HgCdSeTe (Pmm2) was studied in r²SCAN, where its cell parameter a equals 4.515 Å, its b equals 4.518 Å and its lattice parameter c equals 6.330 Å. Within GGA-PBEsol, InGaPAs (P3m1) is found to have a cell parameter a of 4.055 Å, a lattice parameter c of 6.741 Å, a density of 5.025 g/cm3, a mean nearest-neighbour distance of 2.471 Å and a minimum distance between any two atoms of 2.444 Å. As4HfZr (Pmn21, orthorhombic) was studied in GGA-PBEsol, where its cell parameter a equals 3.661 Å, its b equals 6.757 Å, its lattice parameter c equals 8.962 Å, its density equals 8.530 g/cm3, its mean nearest-neighbour distance equals 2.700 Å and its minimum distance between any two atoms equals 2.572 Å. Within r²SCAN, a N dopant on a C site (N_C) (site 3 of 3) in C6SiSn5 (P31m, trigonal) (on 1 of 18 sublattice sites) is found to have a cell parameter a of 6.032 Å, a lattice parameter c of 5.713 Å, a doped-site bond distance d_avg, averaged over the 4 nearest neighbours of 2.171 Å and a volume change per atom of 0.330 %. SnGe (F-43m) was studied in r²SCAN, where its cell parameter a equals 6.127 Å. A Sn dopant on a Sb site (Sn_Sb) in AsGa4P2Sb (R3m, rhombohedral) (on 1 of 4 sublattice sites) was studied in GGA-PBE, where its cell parameter a equals 4.039 Å, its lattice parameter c equals 40.22 Å, its doped-site bond distance d_avg, averaged over the 4 nearest neighbours equals 2.597 Å and its volume change per atom equals -0.314 %. A Cd dopant on an Au site (Cd_Au) (site 3 of 3) in Au3Cu4InSn4 (P4mm, tetragonal) (on 1 of 6 sublattice sites) was studied in GGA-PBE, where its cell parameter a equals 4.332 Å, its lattice parameter c equals 12.65 Å, its doped-site bond distance d_avg, averaged over the 10 nearest neighbours equals 2.939 Å and its volume change per atom equals 1.370 %. InN5Sc2Y2 (C2/m, monoclinic) was studied in GGA-PBE, where its cell parameter a equals 10.94 Å, its b equals 3.339 Å, its lattice parameter c equals 8.193 Å, its density equals 5.724 g/cm3, its mean nearest-neighbour distance equals 2.304 Å and its cell angle beta (conventional cell) equals 118.7 °. As measured, AlAu2Mn (Fm-3m) has a = 6.358 Å (Heusler, powder, cooled from 700 C over 6 h, X-ray diffraction). Within GGA-PBEsol, Heusler AlAu2Mn is found to have a cell parameter a of 6.314 Å, a density of 12.56 g/cm3, a mean nearest-neighbour distance of 2.734 Å and a minimum distance between any two atoms of 2.734 Å. A W dopant on a Mo site (W_Mo) (site 2 of 2) in Mo3S8V (Imm2, orthorhombic) (on 1 of 6 sublattice sites) was studied in PBE+D3(BJ), where its cell parameter a equals 3.149 Å, its b equals 23.76 Å, its lattice parameter c equals 5.459 Å, its doped-site bond distance d_avg, averaged over the 6 nearest neighbours equals 2.388 Å and its volume change per atom equals 0.218 %. Within GGA-PBE, Cd5Mg3Te8 (Amm2, orthorhombic) is found to have a cell parameter a of 4.659 Å, a b of 9.312 Å and a lattice parameter c of 26.23 Å. Experimentally, Bi2Se3 (R-3m) has a density of 7500 kg/m³. Within PBE+D3(BJ), Bi2Se3 (C2/m, monoclinic) is found to have a cell parameter a of 7.179 Å, a b of 4.145 Å, a lattice parameter c of 9.783 Å, a density of 7.703 g/cm3, a mean nearest-neighbour distance of 2.905 Å and an average distance between Se and its 3 nearest neighbours of 2.932 Å. Measurements on Li2N2Zr (P-3m1) find a = 3.282, c = 5.46 Å. Li2N2Zr (P-3m1, trigonal) was studied in GGA-PBE, where its cell parameter a equals 3.287 Å and its lattice parameter c equals 5.468 Å. Experiment gives LiGaGe (P63mc) a = 4.17, c = 6.78 Å (hexagonal, X-ray diffraction) and a density of 4.84 g/cm³ (hexagonal, from lattice constants). LiGaGe (P63mc) was studied in GGA-PBEsol, where its cell parameter a equals 4.196 Å, its lattice parameter c equals 6.769 Å, its density equals 4.804 g/cm3, its mean nearest-neighbour distance equals 2.606 Å and its minimum distance between any two atoms equals 2.542 Å. Within GGA-PBEsol, an Al dopant on a Si site (Al_Si) (14-fold site) in Si4TaTi (F222, orthorhombic) (on 1 of 24 sublattice sites) is found to have a cell parameter a of 4.795 Å, a b of 8.243 Å, a lattice parameter c of 8.585 Å, a doped-site bond distance d_avg, averaged over the 14 nearest neighbours of 2.832 Å and a volume change per atom of 0.536 %. In experiments on BP (F-43m), a = 4.538 Å (zinc blende, single crystal, 100 K, single-crystal XRD) and the density is 2.9 g/cm³ (sphalerite, low-temperature form). zinc-blende BP (F-43m, cubic) was studied in GGA-PBEsol, where its cell parameter a equals 4.521 Å, its density equals 3.003 g/cm3, its mean nearest-neighbour distance equals 1.958 Å and its minimum distance between any two atoms equals 1.958 Å. A W dopant on a Bi site (W_Bi) in BiLi2NbO6 (R3, rhombohedral) (on 1 of 4 sublattice sites) was studied in GGA-PBEsol, where its cell parameter a equals 5.324 Å, its lattice parameter c equals 14.29 Å, its doped-site bond distance d_avg, averaged over the 6 nearest neighbours equals 1.946 Å and its volume change per atom equals -0.812 %. Within GGA-PBE, an Al dopant on a Si site (Al_Si) in Cr3Si (Pm-3n, cubic) (on 1 of 8 sublattice sites) is found to have a cell parameter a of 4.521 Å, a doped-site bond distance d_avg, averaged over the 12 nearest neighbours of 2.553 Å and a volume change per atom of 0.661 %. A Sb dopant on a Te site (Sb_Te) (site 4 of 8) in MoTe4W (Pm, monoclinic) (on 1 of 16 sublattice sites) was studied in PBE+D3(BJ), where its cell parameter a equals 6.304 Å, its b equals 3.469 Å, its lattice parameter c equals 13.19 Å, its doped-site bond distance d_avg, averaged over the 3 nearest neighbours equals 2.751 Å and its volume change per atom equals -1.181 %. Within GGA-PBEsol, BaO8P2Zr (P-3m1, trigonal) is found to have a cell parameter a of 5.281 Å and a lattice parameter c of 7.475 Å. Ga substituting for Ge (site 2 of 2) in SiGe5N8 (I-4) (20% Ga) was studied in GGA-PBE, where its cell parameter a equals 6.841 Å, its lattice parameter c equals 6.869 Å, its doped-site bond distance d_avg, averaged over the 4 nearest neighbours equals 1.895 Å and its volume change per atom equals 1.822 %. Within GGA-PBEsol, C5GeSi4 (P3m1, trigonal) is found to have a cell parameter a of 3.107 Å and a lattice parameter c of 12.72 Å. Within GGA-PBEsol, CdZn5S4Te2 (Cm) is found to have a cell parameter a of 13.34 Å, a b of 3.987 Å, a lattice parameter c of 11.27 Å, a density of 5.027 g/cm3, a mean nearest-neighbour distance of 2.387 Å and a cell angle beta (conventional cell) of 114.9 °. Within GGA-PBEsol, Sb substituting for Pt in PtSeTe (P3m1) (11.1% Sb) is found to have a cell parameter a of 3.934 Å, a lattice parameter c of 5.019 Å, a doped-site bond distance d_avg, averaged over the 6 nearest neighbours of 2.832 Å and a volume change per atom of 2.784 %. Within GGA-PBE, Ti substituting for Mn in NaMnO2 (P-1) (1 in 8) is found to have a cell parameter a of 2.896 Å, a b of 3.198 Å, a lattice parameter c of 5.598 Å, a doped-site bond distance d_avg, averaged over the 4 nearest neighbours of 1.978 Å and a volume change per atom of -0.777 %. A Ga dopant on an Al site (Ga_Al) (site 4 of 5) in Al5In3P8 (Cm, monoclinic) (on 1 of 10 sublattice sites) was studied in GGA-PBEsol, where its cell parameter a equals 26.01 Å, its b equals 3.971 Å, its lattice parameter c equals 6.882 Å, its doped-site bond distance d_avg, averaged over the 4 nearest neighbours equals 2.375 Å and its volume change per atom equals -0.072 %. Within r²SCAN, a Cu dopant on a Zn site (Cu_Zn) in P2SrZn2 (P-3m1, trigonal) (on 1 of 12 sublattice sites) is found to have a cell parameter a of 4.063 Å, a lattice parameter c of 7.110 Å, a doped-site bond distance d_avg, averaged over the 4 nearest neighbours of 2.431 Å and a volume change per atom of -0.876 %. C2MoSi (P63mc, hexagonal) was studied in LDA, where its cell parameter a equals 3.070 Å, its lattice parameter c equals 11.05 Å, its density equals 5.452 g/cm3, its mean nearest-neighbour distance equals 1.912 Å and its minimum distance between any two atoms equals 1.860 Å. TiVO4 (Pmn21) was studied in LDA, where its cell parameter a equals 2.853 Å, its b equals 9.094 Å and its lattice parameter c equals 4.525 Å. Within GGA-PBE, a Hf dopant on a W site (Hf_W) (next to 10 Si) in GeMoSi7W3 (Amm2, orthorhombic) (on 1 of 6 sublattice sites) is found to have a cell parameter a of 3.258 Å, a b of 6.521 Å, a lattice parameter c of 16.00 Å, a doped-site bond distance d_avg, averaged over the 10 nearest neighbours of 2.687 Å and a volume change per atom of 2.091 %. Within LDA, a Hg dopant on a Ga site (Hg_Ga) (site 1 of 2) in GaIn2N3 (P3m1, trigonal) (on 1 of 6 sublattice sites) is found to have a cell parameter a of 3.415 Å, a lattice parameter c of 16.64 Å, a doped-site bond distance d_avg, averaged over the 4 nearest neighbours of 2.292 Å and a volume change per atom of 1.844 %. In the lab, GaS (R3m) shows a = 3.601, c = 23.38 Å (3-layer polytype, powder, X-ray diffraction). In the lab, GaS (hexagonal (lamellar), P63/mmc) shows a density of 3.86 g/cm³. Within PBE+D3(BJ), GaS (R3m, rhombohedral) is found to have a cell parameter a of 3.608 Å, a lattice parameter c of 23.07 Å, a density of 3.900 g/cm3, a mean nearest-neighbour distance of 2.355 Å and an average interlayer spacing of 7.690 Å.